Task: estimate the r2SCAN+D3(BJ)-ATM result for Ge₈SiC in #44 (remark: doubtful: it includes the strain energy of another functional's geometry).
Answer: E_form 0.26 eV/atom

Q: What does MACE-MPA-0 (machine-learned potential) give for BaSrB₂S₅ in #1?
A: The E_form is -1.19 eV/atom.

Task: estimate the HISS result for Co₃Si in #221.
Answer: computed band-gap energy 0.00 eV
Measurements on Co3Si (phase not stated) find a band gap of 0 eV (metallic, no gap).

Q: What does r2SCAN meta-GGA give for Ti₄Ir₃PtGe₄ in #215?
A: The cell volume per atom is 17.4 Å³ per atom.

Task: estimate the vdW-DF-C09 result for Mg₂NiZn in #225.
Answer: computed band-gap energy 0.00 eV

Task: estimate the MS-B86bl result for LiYAuGa in #216.
Answer: CBM effective mass 0.56 m_e

Q: What does AM05 give for Ba2Cu3O5 in Cmmm?
A: The electronic density of states near the Fermi level (within about 0.2 eV) is 0.332 states/eV per atom.

Q: What does r2SCAN+rVV10 give for CoIr₃Sb₄Se₄ in #146?
A: The cell volume per atom is 19.4 Å³ per atom.

Task: estimate the DFT (PBEsol) result for Mg3Y2Zr in P4/mmm.
Answer: cell volume per atom 24.6 Å³ per atom

Q: What does MS0 give for LaMnSbO₆ in #149?
A: The cell volume per atom is 13.2 Å³ per atom.

Q: What does PBEsol+D3(BJ) give for LiSr₂O₆I in #148?
A: The cell volume per atom is 11.9 Å³ per atom.

Task: estimate the mBEEF result for Mg₄LaSi₃ in #123.
Answer: electronic density of states near the Fermi level (within about 0.2 eV) 0.289 states/eV per atom

Q: What does AM05 give for rocksalt ZnO in #225?
A: The cell volume per atom is 9.7 Å³ per atom.
In experiments on ZnO (P63mc), the volume is 11.90 Å³/atom (293 K, diffraction).

Task: estimate the HSE06 hybrid DFT result for NaCdPO₄ in #82 (+3% biaxial strain in the (100) plane, other dimensions held).
Answer: computed minimum direct energy gap 5.179 eV

Task: estimate the DFT-LDA result for Ta2GeSi3 in Amm2.
Answer: electronic density of states near the Fermi level (within about 0.2 eV) 0.286 states/eV per atom

Task: estimate the PET-OMat-S (machine-learned potential) result for chalcopyrite CdGeP2 in I-42d (+1% biaxial strain in the (001) plane, other dimensions held) (remark: without LO-TO splitting).
Answer: ω_max(Γ) 354 cm-1

Task: estimate the HSE06+D3(BJ) result for Zr₃S₃SeTe₂ in #157.
Answer: cell volume per atom 24.2 Å³ per atom

Task: estimate the TM result for cubic HgTe in #216.
Answer: cell volume per atom 34.8 Å³ per atom
Experimentally, HgTe (F-43m) has a volume of 33.85 Å³/atom (diffraction).

Task: estimate the DFT (PBEsol) result for LaRuCoB₂ in #119.
Answer: softest optical mode frequency at q = 0 (negative if unstable) 104.8 cm-1, phonon-limited basal-plane resistivity at 300 K 24.28 μΩ-cm, ρph(300 K) along c 27.08 μΩ-cm, λ 0.205 and electronic mean free path ℓ at 300 K 11.35 nm

Q: What does DFT-LDA give for TiSi₂C₃ in #25?
A: The computed band-gap energy is 1.07 eV.

Task: estimate the PET-MAD-S 1.6 (machine-learned potential) result for PtSi in #63.
Answer: cell volume per atom 16.3 Å³ per atom
As measured, PtSi (Pnma) has a volume of 14.79 Å³/atom (diffraction).

Q: What does SCAN+rVV10 give for TiPtGe in #194?
A: The E_form is -0.96 eV/atom.

Task: estimate the r2SCAN meta-GGA result for Cs₂Li₄Br₅Cl in #121 (+3.6% shear strain between [100] and [001]).
Answer: softest optical mode frequency at q = 0 (negative if unstable) 46.22 cm-1, mean high-frequency relative permittivity 2.739 and n∞ (orientational average) 1.655

Task: estimate the DFT (PBEsol) result for RbCuS in #139.
Answer: mean high-frequency relative permittivity 3.548, n∞ (orientational average) 1.883 and optical anisotropy Δn (ne − no) -0.239

Q: What does HSE06 hybrid DFT give for AgCu₂Al in #139?
A: The electronic density of states near the Fermi level (within about 0.2 eV) is 0.261 states/eV per atom and the average electron speed at the Fermi level is 11.85 10⁵ m/s.

Task: estimate the PET-MAD-S 1.6 (machine-learned potential) result for Cd4S2SeTe in R3m.
Answer: elastic modulus C44 14.06 GPa, νH 0.355, polycrystalline longitudinal sound velocity 3.659 km/s, vt (polycrystal) 1.733 km/s and Debye temperature from elastic wave velocities 190.2 K

Task: estimate the DFT (PBEsol) result for TiCuAg in I4mm.
Answer: magnetization M 0.11 μB per atom

Q: What does DFT-LDA give for BaCaCu2P2 in P-3m1?
A: The E_form is -0.87 eV/atom.

Task: estimate the DFT (PBEsol) result for V₆WGe in #200.
Answer: bulk modulus 208 GPa

Q: What does r2SCAN meta-GGA give for LiTiPtAl in #216?
A: The computed band-gap energy is 1.18 eV.

Q: What does r2SCAN meta-GGA give for Al₂BP₂As in #156?
A: The CBM effective mass is 0.35 m_e.

Task: estimate the TM result for NiSn in #191.
Answer: electronic density of states near the Fermi level (within about 0.2 eV) 0.606 states/eV per atom